MgZn3SSe3 in Cm was studied in HSE06, where its minimum interatomic distance equals 2.361 Å.
The (100) facet of tetragonal P1 Ru2 Si1 Sr1 in I4mm (4.1 Å film) was studied in BEEF-vdW, where its density of electronic states g(E) within roughly 0.2 eV on either side of the Fermi level equals 0.702 states/eV per atom.
Within DSH, Sc substituting for Ga in GaS in R-3m (1 in 14) is found to have a calculated widest band gap in the vicinity of the Fermi level of 2.439 eV and a calculated ε(lowest unoccupied) − ε(highest occupied) of 2.439 eV. Experimentally, GaS (3-layer polytype, R-3m) has a band gap of 2.55 eV (film, room-temperature photoluminescence).
LiLuS2 in R-3m was studied in HISS, where its GH equals 34.77 GPa, its Young's modulus (Voigt–Reuss–Hill average) equals 86.24 GPa, its elastic stiffness constant C11 equals 133.1 GPa, its elastic stiffness constant C12 equals 33.62 GPa, its elastic stiffness constant C13 equals 22.70 GPa and its elastic stiffness constant C33 equals 86.80 GPa.
Within HSE06, Ge substituting for Al in SrTiPt2Al in I-4m2 (1 in 5) is found to have a density of electronic states g(E) within roughly 0.4 eV on either side of the Fermi level of 0.647 states/eV per atom.
The (100) facet of orthorhombic Ag2 Ge1 S1 Se2 in Cmc2₁ (12.1 Å film) was studied in r²SCAN+D3(BJ)-ATM, where its surface energy σ equals 0.2 J m-2.
Within r²SCAN+D4, a neutral cesium interstitial in tetragonal Au1 Cs2 Cu1 I6 in I4/mmm (30-atom cell) is found to have a calculated widest band gap in the vicinity of the Fermi level of 1.437 eV and a calculated ε(lowest unoccupied) − ε(highest occupied) of 0.000 eV.
Ru substituting for Cd in ilmenite CdSnO3 in R-3 (1 in 8) was studied in r²SCAN, where its substitution energy equals 3.0 eV.
The (010) facet of orthorhombic Ca1 Cu1 La1 Ni1 in Amm2 (5.9 Å film) was studied in r²SCAN, where its surface energy σ equals 1.0 J m-2.
Within r²SCAN, Co substituting for Ag in LaAgSeTe in P21/c (12.5% Co) is found to have a calculated widest band gap in the vicinity of the Fermi level of 0.651 eV and a calculated ε(lowest unoccupied) − ε(highest occupied) of 0.651 eV.
Within GGA-PBEsol, the (100) facet of tetragonal Au3 Ti2 in P4/nmm (8.4 Å film) is found to have a calculated E_gap of 0.0 eV.
Selenium-site sulfur (next to 2 Cd and 2 Zn) in monoclinic ordered Cd₀.₄Zn₀.₆Se₀.₄Te₀.₆ in Cm (1 in 6) was studied in HSE06, where its calculated widest band gap in the vicinity of the Fermi level equals 1.783 eV and its calculated ε(lowest unoccupied) − ε(highest occupied) equals 1.783 eV.
Vanadium-site palladium (site 3 of 3) in monoclinic Ba1 O8 V3 in P2₁/m (1 in 12) was studied in WC, where its total magnetic moment per cell equals 3 μ_B and its max. atomic spin moment ms equals 0.694 μ_B.
orthorhombic Al1 Ga2 In2 P3 S3 in Pmm2 was studied in vdW-DF, where its mixing enthalpy with respect to Pmm2 In₂Ga₃P₃S₃ and Pmm2 In₂Al₃P₃S₃ equals 8.597 meV/atom.
The (001) facet of cubic F6 Sn1 Sr1 in Fm3̄m (17.5 Å film) was studied in PBEsol+D3(BJ), where its IP equals 8.9 eV.
The (112̄0) facet of rhombohedral Co3 Pd1 Ti4 in R3̄m (6.3 Å film) was studied in GGA-PBEsol, where its magnetic moment per atom equals 0.0 Bohr magnetons per atom.
Within HSE06, the (100) facet of tetragonal Li2 Mg1 O4 Ti1 in I4̄m2 (4.0 Å film) is found to have a surface energy σ of 0.6 J m-2.
The (001) facet of PbFCl-type NdSF (6.8 Å film) was studied in HSE06, where its IP equals 7.2 eV.
In3AlNP3 in Cm was studied in r²SCAN, where its cell volume per atom equals 22 Å³/atom.
Phosphorus-site selenium in monoclinic Cs2 P2 Pt1 in C2/c (1 in 12) was studied in AM05, where its total magnetic moment per cell equals 0.999 μ_B and its max. atomic spin moment ms equals 0.230 μ_B.
cubic Ni1 Rh1 Sc1 Y1 in F4̄3m was studied in PBEsol+SOC, where its density of electronic states g(E) within roughly 0.4 eV on either side of the Fermi level equals 0.619 states/eV per atom.
The (112̄0) facet of hexagonal Cu1 Ge1 in P6₃/mmc (11.3 Å film) was studied in HSE06 (remark: doubtful: it includes the strain energy of another functional's geometry), where its surface energy σ equals 1.0 J m-2.
Within HSE06, the (101̄0) facet of rhombohedral Cd2 Hg1 O3 in R3̄m (5.9 Å film) is found to have an IP of 5.7 eV.
Within TM, tetragonal Ag2 Cu4 Ni1 in I4mm (remark: doubtful: it includes the strain energy of another functional's geometry) is found to have a ΔEf of 0.1 eV per atom.
Within TASK, Ir4BiSb3Se4 in R3 is found to have a median optical excitation energy of 3.943 eV.
Within r²SCAN, the (001) facet of tetragonal Ag2 Co1 Cu2 in I4/mmm (9.0 Å film) is found to have a surface energy σ of 1.1 J m-2.
A neutral oxygen vacancy in tetragonal Ge3 O2 Sc4 Y2 in I4/mmm (33-atom cell) was studied in HSE06, where its density of electronic states g(E) within roughly 0.4 eV on either side of the Fermi level equals 0.465 states/eV per atom.
The (110) facet of tetragonal As1 Bi1 Ga2 in I4̄2d (14.9 Å film) was studied in GGA-PBEsol, where its surface energy σ equals 0.5 J m-2.
The (11-20) surface of LaAu2ZnGa2 in P-3m1 (8.7 Å film) was studied in r²SCAN+SOC, where its work function φ equals 4.0 eV.
monoclinic Al4 As1 N2 P1 in Cm was studied in GGA-PBEsol, where its cell volume per atom equals 15 Å³/atom.
The (101) facet of tetragonal Ga1 Rh1 Sr1 in P4/nmm (7.5 Å film) was studied in HSE06, where its density of electronic states g(E) within roughly 0.2 eV on either side of the Fermi level equals 0.547 states/eV per atom.
Within GGA-PBEsol, a neutral copper vacancy in tetragonal Cu2 F8 La1 in I422 (33-atom cell) is found to have a density of electronic states g(E) within roughly 0.4 eV on either side of the Fermi level of 0.437 states/eV per atom, a spin polarization around the Fermi energy of -12.51 %, a total magnetic moment per cell of 0.415 μ_B and a max. atomic spin moment ms of 0.112 μ_B.